formula; space group; case; functional; result; measured
bcc Mo; -; -; r2SCAN; volume 15.7 A^3/atom; volume 15.59 Å³/atom (diffraction)
delafossite AgInO2; R-3m; -; PBEsol; volume 14.7 A^3/atom; volume 14.63 Å³/atom (diffraction)
monoclinic YSc₂AlN₄; P2/m, no. 10; ε_[010] = -3%, uniaxial; PET-OMAD-S (machine-learned potential); "E_strain 11.58 meV atom⁻¹; axial stress under uniaxial loading (tensile positive) -11.65 GPa"; -
tetragonal ordered Ba₀.₅Ca₀.₅RuO₃; I-42m, no. 121; in the unit cell of SrCaRu₂O₆; PBEsol; "electronic DOS in a window of about ±0.2 eV centered on the Fermi energy 0.527 states/eV per atom; spin polarization ratio near the Fermi energy -21.50 %; largest local spin magnetic moment μ_spin 1.156 μB"; -